Computed values

Q: What does r2SCAN+D4 give for Ga₂BiSbO₈ in Cmmm?
A: The mean atomic volume is 11.1 Å^3/atom.

Task: estimate the r2SCAN+SOC result for MoRh6Ga in P4/mmm.
Answer: mean atomic volume 13.9 Å^3/atom

Task: estimate the DFT-PBEsol result for WMoSn in I4/mmm (under 4.5 GPa pressure).
Answer: mean atomic volume 17.9 Å^3/atom

Task: estimate the hybrid DFT (HSE06) result for chalcopyrite ZnGeAs₂ (biaxially strained by +3.6% in the (001) plane).
Answer: mean atomic volume 23.6 Å^3/atom
Experiment gives unstrained ZnGeAs2 (I-42d) a volume of 22.40 Å³/atom (diffraction).

Task: estimate the DFT-PBEsol result for ZnTeO₄ in P2/c.
Answer: mean atomic volume 11.2 Å^3/atom

Q: What does OFR2 give for L12 FePd3 in Pm-3m (+3% biaxial strain in the (110) plane)?
A: The mean atomic volume is 14.6 Å^3/atom.

Task: estimate the DFT-PBEsol result for trigonal BaSi₂ (biaxially strained by +1.5% in the (0001) plane).
Answer: mean atomic volume 24.8 Å^3/atom
Experiment gives unstrained BaSi2 (P-3m1) a volume of 25.20 Å³/atom (diffraction).

Task: estimate the hybrid DFT (HSE06) result for fct FePt.
Answer: mean atomic volume 14.2 Å^3/atom
In the lab, FePt (P4/mmm) shows a volume of 13.70 Å³/atom (diffraction).

Q: What does hybrid DFT (HSE06) give for Pb₂MgSnTe₄ in P2/m?
A: The mean atomic volume is 31.8 Å^3/atom.

Q: What does DFT-PBEsol give for ordered ScAl₀.₅Ga₀.₅ in Amm2?
A: The mean atomic volume is 19.3 Å^3/atom.

Task: estimate the DFT (LDA) result for CaAgO2 in C2/m.
Answer: mean atomic volume 12.6 Å^3/atom

Task: estimate the OFR2 result for TaRuNiZn in F4̄3m.
Answer: mean atomic volume 13.7 Å^3/atom

Q: What does DFT-PBEsol give for Na₃NbS₂Se₂ in Fmm2?
A: The mean atomic volume is 23.7 Å^3/atom.

Task: estimate the BLYP result for YRh₂Zn₃ in P6/mmm.
Answer: mean atomic volume 17.5 Å^3/atom

Task: estimate the DFT-PBEsol result for AlB₃N₃As in R3m.
Answer: mean atomic volume 8.8 Å^3/atom

Task: estimate the DFT (r2SCAN) result for chalcopyrite-type ZnSiP₂ (uniaxial strain ε = -0.8% along [100]).
Answer: mean atomic volume 18.8 Å^3/atom